First-principles data

When the (10-10) YPtSn surface in P-62m, #189 (6.4 Å film) is calculated with DFT (LDA) (remark: doubtful), the D(E) averaged from about 0.2 eV below to about 0.2 eV above E<sub>F</sub> is 0.719 states/eV per atom. When Cl6HoNa3 in P2_1/c, monoclinic is calculated with PBEsol+SOC, the largest atomic spin magnetic moment is 3.679 μB and the largest single-atom μ<sub>orb</sub> (magnitude) is 3.266 μB. We ran DFT-PBEsol on the (100) KBH<sub>4</sub> surface in P4<sub>2</sub>/nmc, #137 (9.3 Å film) and found that its surface energy σ is 0.23 J/m^2. When Rb<sub>2</sub>MnF<sub>5</sub> in P4/mmm, #123 is calculated with optB88-vdW+U+SOC (remark: not the ground state), the largest atomic spin magnetic moment is 3.830 μB and the largest single-atom μ<sub>orb</sub> (magnitude) is 0.035 μB. In experiments on it, the ordered moment is 3.3 μB (for Mn, give or take 0.1, by neutron diffraction, on a powder). When ZrNi<sub>12</sub> in I4/mmm, #139 is calculated with DFT-HSE06, the D(E) averaged from about 0.4 eV below to about 0.4 eV above E<sub>F</sub> is 0.325 states/eV per atom, the spin polarization near the Fermi level is -10.76 % and the largest atomic spin magnetic moment is 0.837 μB. When In<sub>Mg</sub> in MgLaCuGa in F-43m, #216 (1 in 8) is calculated with DFT-HSE06, the D(E) averaged from about 0.4 eV below to about 0.4 eV above E<sub>F</sub> is 0.368 states/eV per atom. When neutral V<sub>In</sub> (site 1 of 5) in In<sub>5</sub>GaPSb<sub>5</sub> in Cm, #8 (36-atom cell, from the pure elements) is calculated with DFT-PBEsol (remark: doubtful), the defect formation enthalpy ΔH<sub>f</sub> is 1.97 eV. When BaLaGeSn in Amm2, #38 is calculated with DFT-HSE06, the calculated band gap E<sub>g</sub> is 0.00 eV. We ran PET-OMat-S (machine-learned potential) on neutral V<sub>Ag</sub> (site 2 of 2) in MgAg<sub>6</sub>Bi in P-6m2, #187 (24-atom cell, from the pure elements) and found that its defect formation enthalpy ΔH<sub>f</sub> is 0.36 eV. We ran DFT-HSE06 on neutral vanadium on the Ti site in BaTiV<sub>2</sub>O<sub>8</sub> in C2/m, #12 (48-atom cell) and found that its calculated highest occupied to lowest unoccupied eigenvalue gap is 2.691 eV, its net spin magnetization integrated over the cell is 1 μB and its largest atomic spin magnetic moment is 0.838 μB. We ran DFT-PBEsol on a neutral H interstitial in K2UF6 in P-62m (27-atom cell) and found that its calculated largest eigenvalue gap in the neighborhood of the Fermi level is 4.573 eV and its calculated highest occupied to lowest unoccupied eigenvalue gap is 0.144 eV. When neutral H<sub>i</sub> in LuLaO<sub>2</sub> in R-3m, #166 (28-atom cell) is calculated with DFT-HSE06, the D(E) averaged from about 0.4 eV below to about 0.4 eV above E<sub>F</sub> is 0.170 states/eV per atom.